Al4Te2SeS (space group P3m1) was studied in vdW-DF-C09, where its volume equals 27.1 Å³ per atom.

B2 CoFe (space group Pm-3m) was studied in PBE, where its volume equals 11.5 Å³ per atom. Measurements on CoFe (Pm-3m) find a volume of 11.66 Å³/atom (diffraction).

GeSb$_2$Te$_4$ (space group R-3m) was studied in SevenNet-l3i5 (machine-learned potential), where its volume equals 30.6 Å³ per atom.

Within PBEsol, Sn$_2$NiCu$_4$Ag (space group Pm) (under biaxial strain of +0.8% in the (010) plane) is found to have a volume of 14.4 Å³ per atom.

hexagonal ZrBaSe$_3$ was studied in MACE-MPA-0 (machine-learned potential), where its volume equals 29.5 Å³ per atom.

Within PBE+D3, cubic AlLaO$_3$ (space group Pm-3m) (+1.5% uniaxial deformation along [110]) is found to have a volume of 11.0 Å³ per atom. As measured, unstrained AlLaO3 (Pm-3m) has a volume of 11.11 Å³/atom (diffraction).

SnHfS$_4$ (space group P-4m2) was studied in PBEsol, where its volume equals 20.8 Å³ per atom.

Within LDA, Ti$_4$CN$_3$ (space group Cmmm) is found to have a volume of 9.3 Å³ per atom.

Within PET-MAD-S 1.6 (machine-learned potential), WP2 (space group C2/m) (+1.2% uniaxial strain along [001]) is found to have a volume of 14.8 Å³ per atom. As measured, unstrained WP2 (C2/m) has a volume of 14.60 Å³/atom (diffraction).

AlInMgO$_4$ (space group R3m) (+1% uniaxial deformation along [1-100]) was studied in SevenNet-0 (machine-learned potential), where its volume equals 11.6 Å³ per atom.

AlGa$_2$As$_3$ (space group Imm2) (under biaxial strain of +0.8% in the (001) plane) was studied in PBE+D3(BJ), where its volume equals 23.3 Å³ per atom.

Al$_7$Rh$_3$MoW (space group P312) was studied in PBE, where its volume equals 14.9 Å³ per atom.

Within PBEsol, Cd$_2$AsI (space group P-6m2) (external pressure of 0.5 GPa) is found to have a volume of 25.9 Å³ per atom.

Within SevenNet-l3i5 (machine-learned potential), TaTiSn$_2$O$_6$ (space group Pmm2) is found to have a volume of 13.3 Å³ per atom.

WTaN$_2$ (space group Pmm2) was studied in MACE-MPA-0 (machine-learned potential), where its volume equals 10.3 Å³ per atom.

Within PET-OMAD-S (machine-learned potential), NbMoS3 (space group P21/m) is found to have a volume of 16.6 Å³ per atom.

Within LDA, ordered Zr$_{0.5}$Ti$_{0.5}$Pb (space group Pmma) is found to have a volume of 21.4 Å³ per atom.

Ru$_4$Nb$_3$Ti (space group Cmmm) (+1% uniaxial deformation along [100]) was studied in PBE, where its volume equals 15.6 Å³ per atom.

CuMnPb$_2$O$_4$ (space group P4/mmm) was studied in PET-OMat-S (machine-learned potential), where its volume equals 15.3 Å³ per atom.

Within PBE, AlTaZrC (space group P-6m2) is found to have a volume of 15.7 Å³ per atom.

ScTaB2 (space group Pmn21) was studied in PET-OMat-S (machine-learned potential), where its volume equals 12.1 Å³ per atom.

Within PBEsol, In7GaAs8 (space group Pmm2) is found to have a volume of 27.5 Å³ per atom.

CdHgSe2 (space group R3m) was studied in LDA, where its volume equals 27.8 Å³ per atom.

Within rev-vdW-DF2, ordered PbSe$_{0.5}$Te$_{0.5}$ (space group R-3m) is found to have a volume of 31.7 Å³ per atom.